{"compound": "CrIr2", "space_group": "Cmcm", "system": "(001) surface, 8.5 Å film", "method": "r²SCAN", "surface energy γ [J/m²]": 2.78}
{"compound": "cesium sodium antimonide CsNaSb", "space_group": "I4/mmm", "system": "(100) facet, 8.2 Å slab", "method": "r2SCAN+rVV10", "surface energy γ [J/m²]": 0.42}
{"compound": "Pd5InGe", "space_group": "P4/mmm", "system": "Ag substituting for Pd (12-fold site), 1 in 20", "method": "MACE-MPA-0 (machine-learned potential)", "energy of substitution [eV]": 0.55}
{"compound": "intermetallic Ca2Ni2Zn", "space_group": "Immm", "system": "(100) facet, 8.2 Å slab", "method": "r2SCAN-L", "work function φ [eV]": 3.02}
{"compound": "Sc4AgCu2Zn", "space_group": "R-3m", "system": "neutral Zn-on-Ag antisite, 32-atom cell", "method": "GGA-PBEsol", "mean density of states in a window of roughly ±0.4 eV centred on E_F [states/eV per atom]": 0.888}
{"compound": "hcp indium", "space_group": "P6_3/mmc", "experimental value": "In (phase not stated): band gap 0 eV (a metal, no gap)", "method": "vdW-DF-cx", "calculated energy gap [eV]": 0.00}
{"compound": "TaPt8", "space_group": "I4/mmm", "system": "(110) surface, 5.9 Å film", "method": "r²SCAN", "mean density of states in a window of roughly ±0.2 eV centred on E_F [states/eV per atom]": 0.875}
{"compound": "Ge8S3Te5", "space_group": "Cm", "system": "neutral S-on-Ge antisite (site 3 of 5), 32-atom cell", "method": "DFT-LDA", "calculated occupied-unoccupied gap [eV]": 0.139}
{"compound": "intermetallic Ni7Al3", "space_group": "C2/m", "method": "GGA-PBEsol", "mean atomic volume [A^3/atom]": 11.1}
{"compound": "Zr2TaS6", "system": "neutral Ta-on-Zr antisite in a sheet, 27-atom cell", "method": "WC", "remark": "doubtful: the cells may differ in a second way, such as a distortion that only some of them made, so their differences needn't come from the stated change", "mean density of states in a window of roughly ±0.4 eV centred on E_F [states/eV per atom]": 0.315}
{"compound": "intermetallic SrPd2ZnAl", "space_group": "I-4m2", "system": "(100) facet, 6.3 Å slab", "method": "GGA-PBEsol", "mean density of states in a window of roughly ±0.2 eV centred on E_F [states/eV per atom]": 0.507}
{"compound": "SrCu2SiS4", "space_group": "I-42m", "experimental value": "SrCu2SiS4 (P31): smallest direct gap 3.4 eV (powder, diffuse reflectance)", "method": "DFT-LDA", "calculated smallest direct gap [eV]": 1.562}